Calculated properties

formula; symmetry; case; functional; remark; result; lab value
monoclinic Sr3Al2As3P; C2; +2.4% uniaxial strain along [100], other dimensions held; r2SCAN; -; "energy relative to the unstrained cell 4.305 meV/atom; uniaxial stress, positive in tension 2.084 GPa"; -
orthorhombic barium scandium copper selenide (BaScCuSe3); Cmcm; -; vdW-DF2; doubtful: it includes the strain energy of another functional's geometry; formation energy -1.6 eV/atom; -
tetragonal intermetallic BaIn2AgZn; I4mm; -; optPBE-vdW; -; volume 27 Å³/atom; -
cubic intermetallic IrSn2; Fm-3m; -; PBEsol; -; volume 21 Å³/atom; volume = 21.22 Å³/atom (diffraction)
rhombohedral francium potassium iodide (FrKI2); R-3m; +3% biaxial strain in the (0001) plane; HSE06; -; computed smallest direct gap 4.478 eV; -
tetragonal intermetallic ScZrCoZn; P4mm; +3% shear strain between [001] and [100]; LDA; -; "density of states within about 0.2 eV of the Fermi level 0.989 states/eV per atom; mean Fermi velocity 2.552 10⁵ m/s; largest spin moment on one atom 0.000 μB"; -
orthorhombic intermetallic HfZr2Co6Sn3; Immm; -; r2SCAN; -; "density 9.720 g/cm³; mean distance to the nearest neighbour 2.697 Å; lattice constant a 4.417 Å; lattice constant b 6.250 Å; lattice constant c 13.25 Å; mean distance from the Hf site to its 8 nearest neighbours 2.693 Å"; -
trigonal strontium manganese antimonide (SrMn2Sb2); P-3m1; -; PET-OMat-S (machine-learned potential); "not the ground state; doubtful: it relaxed to a cell whose proportions differ from the given one's by over 8%"; lowest optical phonon at the zone centre (negative if imaginary) 53.97 cm⁻¹; -